DFT results

- RbAuC2 (P42/mmc): PET-OMAD-S (machine-learned potential) formation energy 0.28 eV per atom
- LaFI2, 2D sheet, two layers, turned 180°, I over La: HSE12 electron affinity 3.24 eV
- BeCu2SiSe2S2 (No. 38), 3 + 3 superlattice: r²SCAN formation energy -0.54 eV per atom
- TaFe4Zn (No. 216): DFT-LDA net magnetic moment 0.81 μB per atom
- CsAuSe2 (No. 127): r²SCAN mean electron effective mass 0.56 electron masses
- Zr2CuAs2 (No. 194): MS2 density of states within about 0.4 eV of the Fermi level 0.514 states/eV per atom
- WMoRu2 (P4/mmm): TM (remark: doubtful: it includes the strain energy of another functional's geometry) formation energy 0.07 eV per atom
- HfMn2AsP (No. 59), 2 + 2 superlattice: r²SCAN formation energy -0.41 eV per atom
- HfZrO4 (Pm), 1 + 1 superlattice: RS-DDH+SOC calculated band gap 5.66 eV
- Y2Si3Ge3 (No. 12), 2 + 2 superlattice: TASK density of states within about 0.4 eV of the Fermi level 0.283 states/eV per atom
- Hg4SrBiAs (No. 166), 2 + 2 superlattice: r²SCAN density 9.949 g/cm³, mean distance to the nearest neighbour 3.024 Å, lattice constant a 5.158 Å, lattice constant c 51.02 Å, mean distance from As to its 11 nearest neighbours 3.229 Å, mean distance from Bi to its 11 nearest neighbours 3.399 Å
- SbAs5 (No. 8): PET-OMAD-S (machine-learned potential) formation energy 0.01 eV per atom
- BaZnBiH (No. 156): r2SCANh calculated band gap 1.13 eV
- SrCaCo4Ga4 (No. 22), 1 + 1 superlattice: WC (remark: doubtful: it includes the strain energy of another functional's geometry) formation energy -0.24 eV per atom
- BeMgCdSSe2 (No. 31), 2 + 2 superlattice: mBJ calculated band gap 3.03 eV
- GdInO3 (P3m1), 1 + 1 superlattice: HSE calculated band gap 3.21 eV
- CsRbCaMgSb2 (No. 6), 2 + 2 superlattice: GGA-PBEsol volume 37.4 Å³ per atom
- Li2AgAuP4 (P1), 1 + 1 superlattice: MACE-MPA-0 (machine-learned potential) shear modulus (Hill average) 17.05 GPa, Young's modulus (Hill average) 45.94 GPa, highest zone-centre vibration of the computed cell 361.5 cm⁻¹, Poisson's ratio (Hill average) 0.347, longitudinal speed of sound in a polycrystal 3.770 km/s, transverse speed of sound in a polycrystal 1.823 km/s
- LiAuS (Cmcm): GGA-PBEsol mean electron effective mass 0.43 electron masses
- Y2SnGe (No. 12), 2 + 2 superlattice: MACE-MPA-0 (machine-learned potential) formation energy -0.82 eV per atom
- InAl2NP2 (P3m1): EV93 onset of strong absorption (10 per μm) 2.823 eV, reflectance at 589 nm 25.76 %, refractive index at 589 nm 3.041, extinction coefficient at 589 nm 0.233, refractive index at 193 nm 1.913, extinction coefficient at 193 nm 2.265
- SrIr2B2 (No. 70): r²SCAN lattice constant a 6.067 Å, lattice constant b 9.436 Å, lattice constant c 10.74 Å, density 10.66 g/cm³, mean distance to the nearest neighbour 2.304 Å, mean distance from Ir to its 4 nearest neighbours 2.136 Å [experiment: a = 10.723 Å (on the paper's own axes)]
- Ti2TaNbBi2 (No. 11), 2 + 2 superlattice: MS-PBEl (remark: doubtful: the average over energy may be far from the value at the Fermi level itself, and can even change the other way) density of states within about 0.4 eV of the Fermi level 0.687 states/eV per atom
- ZrTiS2 (No. 51), 1 + 1 superlattice: PET-MAD-S 1.6 (machine-learned potential) formation energy -1.68 eV per atom